DFT results

Crystal, Symmetry, System, Method, Remark, Result, measured
CrB-type VB, Cmcm, -, WC, doubtful: it includes the strain energy of another functional's geometry, energy of formation -0.89 eV per atom, formation enthalpy = -138.49 kJ/mol (298 K)
Ti2W2C3, C2/m, -, DFT-PBEsol, -, energy of formation -0.60 eV per atom, -
RbScSeS, Pm, 3 + 3 superlattice, DFT-HSE06, -, density 3.852 g/cm³; mean distance to the nearest neighbour 2.815 Å; lattice constant a 6.786 Å; lattice constant b 11.79 Å; lattice constant c 8.124 Å; β of the conventional cell 106.1 °, -
Sc2AuTl, P4/mmm, -, r2SCAN+SOC, -, theoretical band gap 0.00 eV, -
TaS2, -, "free-standing 2D crystal, two layers, turned 180°, S over Ta", r2SCAN+D3(BJ), -, work function 6.07 eV, -
delafossite AgAlO2, R-3m, -, HSE06+BSE, -, binding energy of the lowest direct exciton 0.455 eV; energy of the lowest bright exciton 3.859 eV; refractive index at 589 nm with excitons 2.477, -
Mn, Im-3m, -, DFT-HSE06, -, theoretical band gap 0.00 eV, "Mn (β, P4132): band gap = 0 eV (metallic, no gap)"
Y3Sc3Zn2N2, R-3m, 2 + 2 superlattice, DFT-r2SCAN, -, volume 19.2 Å³ per atom, -
CsKCeI5Br, Cm, 1 + 1 superlattice, MACE-MPA-0+D3(BJ) (machine-learned potential), -, volume 43.3 Å³ per atom, -
MgAgP, P4/nmm, -, PET-OMAD-S (machine-learned potential), -, energy of formation -0.31 eV per atom, -
AgO, C2/m, -, PBEsol+D3, -, theoretical band gap 0.00 eV, AgO (P21/c): band gap = 1.1 eV (upper end of a quoted experimental range)
Mg4Ag6InHg, P2/m, 1 + 1 superlattice, DFT-r2SCAN, -, energy of formation -0.15 eV per atom, -
Hf2Zr2S7Te, Cm, -, rev-vdW-DF2, -, volume 23.4 Å³ per atom, -
Hg3ZnSeSTe2, P3m1, 2 + 2 superlattice, DFT-PBEsol, -, energy of formation -0.22 eV per atom, -
CrMnAsP, Pm, 1 + 1 superlattice, DFT-PBEsol, -, density 6.900 g/cm³; mean distance to the nearest neighbour 2.309 Å; lattice constant a 5.413 Å; lattice constant b 3.135 Å; lattice constant c 6.036 Å; β of the conventional cell 90.25 °, -
Cr4CoRh, F-43m, 1 + 1 superlattice, DFT-PBEsol, -, density of states within about 0.4 eV of the Fermi level 0.994 states/eV per atom, -